First-principles data

Q: What does HSE give for InGaZnO4 in R3m (-1.5% uniaxial strain along [11-20])?
A: The computed VBM–CBM gap is 3.0 eV.
When unstrained InGaZnO4 (R-3m) is measured, the band gap is 3.5 eV (single crystal).

Q: What does vdW-DF-C09 give for CaF2-type NiSi₂?
A: The mean atomic volume is 13 Å3/atom.
In the lab, NiSi2 (Fm-3m) shows a volume of 13.17 Å³/atom (diffraction).

Task: estimate the r²SCAN result for Si2Ge3 in R3m.
Answer: mean atomic volume 22 Å3/atom

Q: What does HSE give for Be2 P3 Pb2 Sb1 in C2?
A: The mean atomic volume is 22 Å3/atom.

Q: What does PET-OMat-S+D3(BJ) (machine-learned potential) give for ZnHg3Se4 in Cm?
A: The formation energy per atom is -0.3 eV/atom.

Q: What does r²SCAN give for K2 O6 Te1 Zr1 in Fm3̄m?
A: The mean atomic volume is 13 Å3/atom.

Q: What does r²SCAN give for C4 Si3 Zr1 in P4̄m2?
A: The formation energy per atom is -0.2 eV/atom.

Task: estimate the GGA-PBEsol result for Hg2 Pb1 S2 Sn1 in Pm.
Answer: mean atomic volume 26 Å3/atom

Q: What does PBEsol+DMFT give for I6 Mn1 Pb2 in P3̄1m?
A: The largest local d moment surviving at long times in the paramagnet is 4.876 μB and the largest instantaneous d-shell moment m_inst is 4.888 μB.

Task: estimate the PBEsol+DMFT result for Co1 Mn8 in I4/mmm (remark: not the ground state).
Answer: computed VBM–CBM gap 0.0 eV

Q: What does r²SCAN give for Au in Fm3̄m (uniaxial strain ε = +0.75% along [111]) (remark: doubtful: the cell may not be fully relaxed)?
A: The ρph(300 K) in the ab plane is 2.837 micro-ohm cm, the phonon-limited resistivity along the c axis at 300 K is 2.946 micro-ohm cm, the EPC constant λ is 0.210 and the mean free path le of conduction electrons at 300 K is 30.75 nm.
In the lab, unstrained Au (Fm-3m) shows a resistivity of 2.35 μΩ cm (DC) and an electron–phonon coupling constant of 0.13 (femtosecond pump-probe reflectivity). In the lab, unstrained Au (fcc, Fm-3m) shows a resistivity of 2.4 μΩ cm (293 K).

Q: What does LC-ωPBE give for Be1 Cd3 Te4 in Amm2?
A: The computed minimum direct energy gap is 6.569 eV.

Q: What does GGA-PBEsol give for Cu3 Ni1 in P4/mmm?
A: The mean atomic volume is 11 Å3/atom.

Q: What does HSE give for In1 Ir2 Mg1 in P4/mmm (remark: doubtful: it includes the strain energy of another functional's geometry)?
A: The formation energy per atom is -0.4 eV/atom.

Task: estimate the GGA-PBEsol result for RbScS2O8 in P-3m1.
Answer: formation energy per atom -2.2 eV/atom

Q: What does r²SCAN+D3(BJ) give for Hf2 S10 Sn3 in P3̄m1 (+5.4% [112̄0]/[0001] shear strain)?
A: The computed VBM–CBM gap is 1.4 eV.

Task: estimate the vdW-DF-cx result for AgBa2ReO6 in Fm-3m.
Answer: electron band mass 3.64 mₑ

Task: estimate the Stillinger-Weber (force field) result for Cd4 Hg1 S4 Se1 in R3m.
Answer: C44 32.36 GPa, Poisson's ratio νH in the Hill approximation 0.251, longitudinal sound velocity vl (polycrystalline) 4.373 km/s, S-wave velocity of the polycrystalline material 2.520 km/s and Debye temperature derived from elastic moduli 283.2 K

Q: What does HSE give for Cd3 Hg2 S5 in R3m (uniaxial strain ε = -1% along [0001])?
A: The average strain perpendicular to the loading direction is 0.298 %.

Q: What does r²SCAN give for Na2 S4 Si1 Zn1 in I4̄?
A: The formation energy per atom is -1.1 eV/atom.

Task: estimate the TM result for B19 WIr in Pmma (+1.6% biaxial strain parallel to (001)).
Answer: mean atomic volume 15 Å3/atom
In the lab, unstrained WIr (Pmma) shows a volume of 14.78 Å³/atom (diffraction).

Q: What does N12 give for In4 N2 P1 Sb1 in Cm (remark: doubtful: it includes the strain energy of another functional's geometry)?
A: The formation energy per atom is 0.3 eV/atom.

Task: estimate the DD-RSH-CAM result for 4H-SnS₂ (at 4 gigapascals).
Answer: computed minimum direct energy gap 2.392 eV
In experiments on SnS2 (CdI2 type, P-3m1) at ambient pressure, the smallest direct gap is 2.88 eV (single crystal, forbidden direct transitions, optical absorption).

Task: estimate the PET-OMat-S (machine-learned potential) result for Ge1 Ir1 Mg1 Ru1 in F4̄3m.
Answer: compression modulus 187 GPa